Calculated properties

Calculations on the (010) surface of ordered Si0.5Ge0.5 in #40 (22.2-Å-thick slab passivated with hydrogen) with PBE0@PBE yield a calculated lowest direct band-gap energy E_dir of 1.894 eV.
Calculations on a freestanding sheet of 1T-germanium(II) iodide (layer count 2) with PBE yield a calculated lowest direct band-gap energy E_dir of 2.233 eV. In the lab, bulk GeI2 (P-3m1) shows a band gap of 2.59 eV (optical measurement).
With PBE0@PBE, we obtain for the (110) surface of boron nitride (BN) in #216 (3.8 Å thin film) a calculated lowest direct band-gap energy E_dir of 2.872 eV. Experimentally, BN (hexagonal (layered), P63/mmc) has a smallest direct gap of 6.42 eV (film, 300 K, photocurrent excitation spectroscopy).
Calculations on SnGe2S3Se3 in #157 with HSE06@PBE yield a calculated lowest direct band-gap energy E_dir of 1.260 eV.
With LDA, we obtain for the (11-20) surface of ordered Cd0.5Zn0.5S0.5Se0.5 in #156 (8.0 Å thin film) a calculated lowest direct band-gap energy E_dir of 2.006 eV. Measurements on Cd0.5Zn0.5S0.5Se0.5 (wurtzite, P63mc) find a band gap of 2.45 eV (film, 300 K, optical transmission).
Calculations on the (010) surface of ScCu3In2O6 in C2/m (4.9 Å film) with r2SCAN+D3(BJ)-ATM yield a calculated lowest direct band-gap energy E_dir of 0.970 eV.
With HSE06@PBE, we obtain for the (110) surface of chalcopyrite magnesium silicon nitride in #122 (4.9 Å thin film) a calculated lowest direct band-gap energy E_dir of 3.497 eV. In experiments on MgSiN2 (Pna21), the smallest direct gap is 6.35 eV (film, optical transmittance).
With PBEsol, we obtain for gallium aluminum arsenide (GaAl2As3) in #156 a calculated lowest direct band-gap energy E_dir of 1.067 eV.
With HSE06@PBE, we obtain for a freestanding sheet of alpha-germanium(II) sulfide (1 ML) a calculated lowest direct band-gap energy E_dir of 2.627 eV. As measured, bulk GeS (Pnma) has a smallest direct gap of 1.7 eV (single crystal, 20 K, photoreflectance).
Calculations on the (111) surface of diamond-cubic germanium (13.3-Å-thick slab passivated with hydrogen) with HSE06 yield a calculated lowest direct band-gap energy E_dir of 0.912 eV.
With HSE06@PBE, we obtain for SnGeSeTe in Pmc21 a calculated lowest direct band-gap energy E_dir of 1.091 eV.
Calculations on W2MoS4Se2 in #8 with optB86b-vdW yield a calculated lowest direct band-gap energy E_dir of 1.466 eV.